DFT results

* ordered Ga0.75Al0.25N [P3m1, #156], biaxial ε∥ = +1.2%, (0001) plane: GFN1-xTB (tight binding) energy relative to the unstrained cell 2.398 meV/atom, mean in-plane stress, positive in tension 2.423 GPa
* hcp In [P6_3/mmc, #194], initial space group Cmcm: RPA@r²SCAN energy relative to the I4/mmm structure 14.99 meV/atom
* Al2In2AsSb3 [P3m1, #156]: LC-ωPBE calculated smallest direct gap 4.753 eV
* AlInMg [Imma, #74]: PET-OMAD-S (machine-learned potential) lowest optical phonon at the zone centre (negative if imaginary) -72.37 cm⁻¹
* TlBaSb [Cmc2_1, #36]: r2SCAN volume 39.1 Å³/atom
* InSbSeTe2 [C2/m, #12]: rVV10 lowest optical phonon at the zone centre (negative if imaginary) 38.70 cm⁻¹
* Sc4Te3SeS3 [C2, #5]: PBEsol energy of formation -1.51 eV/atom
* CuPt5 [Cmmm, #65]: PBEsol calculated band gap 0.00 eV
* Sc2PtGa3 [P3m1]: HISS density of states within about 0.2 eV of the Fermi level 0.355 states/eV per atom
* MoSi [P4/nmm, #129]: HISS lowest optical phonon at the zone centre (negative if imaginary) 239.1 cm⁻¹
* Cu2SiS2Te [Imm2, #44]: PBEsol calculated band gap 0.58 eV
* SiSe2 [P4_2/mnm, #136]: PBEsol volume 20.9 Å³/atom; vs measured: SiSe2 (Ibam): volume = 28.28 Å³/atom (diffraction)
* Sn3MgPb2Se6 [C2/m, #12]: PBEsol (remark: without LO-TO splitting) top optical phonon 220 cm-1
* GaRh [Pm-3m, #221], using the CoGa cell parameters: HSE06 calculated band gap 0.00 eV
* Mg2Hg2ZnTe5 [R3m]: BLYP+D3 energy of formation -0.55 eV/atom
* YIn2AlN4 [Pm]: rMS-RPBEl volume 15.0 Å³/atom